| Compound | Space group | Case | Functional | Remark | Result | observed |
|---|---|---|---|---|---|---|
| Na2LaLuS4 | C2/m | - | MACE-MPA-0 (machine-learned potential) | - | Voigt–Reuss–Hill shear modulus 23.28 GPa; Young's modulus (Voigt–Reuss–Hill average) 58.01 GPa; Hill-averaged Poisson ratio 0.246; speed of sound (longitudinal, polycrystalline) 4.047 km s⁻¹; transverse sound velocity vt of the polycrystalline aggregate 2.348 km s⁻¹; Debye temperature from elastic wave velocities 269.0 K | - |
| ordered Sc0.75In0.25N | Cmmm, orthorhombic | - | PBE | - | enthalpy of formation -1.3 eV/atom | - |
| Co5HgO8 | F-43m, cubic | - | r2SCAN | - | highest spin magnetic moment among all atomic sites 2.600 μB | - |
| CuCl | I4_1/amd, tetragonal | - | PBE | - | volume 23 A^3/atom | CuCl (P63mc): volume 21.25 Å³/atom (diffraction) |
| CdI2-type MgI2 | - | - | LDA | - | enthalpy of formation -1.5 eV/atom | formation enthalpy -86 kcal/mol (298 K) |
| ZnCd2MgSe4 | I-4, tetragonal | - | HSE06@PBE | - | calculated band gap Eg 1.9 eV | - |
| AgLi2F3 | C2/m, monoclinic | - | PBE | - | enthalpy of formation -2.2 eV/atom | - |
| Al2Ga2P3As | Amm2, orthorhombic | -2.4% uniaxial deformation along [010] | PBE | - | lowest optical-branch frequency at the BZ center (negative for an imaginary mode) 76.98 cm-1 | - |
| MgGeSb2 | Pna2_1, orthorhombic | (001) in-plane biaxial strain of -1% | PBEsol | - | longest Ge bond length in the first coordination shell 2.658 Å; strain along the (001) plane normal 0.729 % | - |
| Ru4C | Pm-3m, cubic | - | r2SCAN | - | total DOS at the Fermi energy 1.151 states/eV per atom | - |
| MoSnSe4 | P-6m2, hexagonal | (0001) in-plane biaxial strain of -3% | rev-vdW-DF2 | - | DOS within ~0.2 eV of EF 0.424 states/eV per atom; average in-plane normal stress (+ tensile, − compressive) -1.907 GPa | - |
| DyTaO4 | P2/c | - | PBEsol | not the ground state | volume 12 A^3/atom | volume 12.36 Å³/atom (diffraction) |
| Al2W | Fm-3m, cubic | - | PET-OMat-S (machine-learned potential) | without LO-TO splitting | maximum zone-center phonon frequency (no LO-TO splitting) 265 cm-1 | - |
| Ge3C | P-3m1, trigonal | - | GFN1-xTB (tight binding) | - | incompressibility 99 GPa | - |
| CrMo2Hf | P2/m, monoclinic | - | PBEsol | without LO-TO splitting | maximum zone-center phonon frequency (no LO-TO splitting) 257 cm-1 | - |
| ordered GeS0.5Se0.5 | Pmn2_1, orthorhombic | - | GW (G0W0 from PBE) | - | calculated band gap Eg 1.1 eV | GeS0.5Se0.5 (alloy, Pnma): band gap 1.38 eV (polarised absorption and photoreflectance) |
| Cr2WNbN2 | P4/nmm, tetragonal | (100) in-plane biaxial strain of -0.75% | PBEsol | - | DOS within ~0.4 eV of EF 0.425 states/eV per atom; strain energy per atom 2.021 meV per atom; average in-plane normal stress (+ tensile, − compressive) -4.366 GPa | - |
| Mo3S4Te2 | - | sheet, +1.6% uniaxial strain along a shortest lattice vector | PBEsol | - | lattice parameter a 3.306 Å; unit-cell edge length b 16.73 Å; nearest-neighbor distance averaged over all atoms 2.455 Å; thickness between the outermost atoms 3.506 Å; distance from molybdenum to the closest atom in its first coordination shell 2.370 Å; longest Mo bond length in the first coordination shell 2.702 Å | - |
| TiZr3O6Se2 | Pm, monoclinic | pressurized to 12 GPa | r2SCAN | doubtful | average electron effective mass 2.33 m₀ | - |
| SnCa3I8 | P3m1, trigonal | - | LDA | - | directionally averaged hole effective mass (harmonic mean) 2.037 m₀ | - |
| Bi-I | - | - | PW91 | - | volume 37 A^3/atom | volume 35.39 Å³/atom (diffraction) |
| Ru2TaTi | P4/mmm, tetragonal | - | PET-MAD-S 1.6 (machine-learned potential) | - | volume 15 A^3/atom | - |
| PbSnSe2 | R-3m, rhombohedral | - | PET-MAD-S 1.6 (machine-learned potential) | without LO-TO splitting | maximum zone-center phonon frequency (no LO-TO splitting) 136 cm-1 | - |
| BiAu2 | P6_3/mmc, hexagonal | pressurized to 1 GPa | WC | - | DOS within ~0.2 eV of EF 0.365 states/eV per atom | - |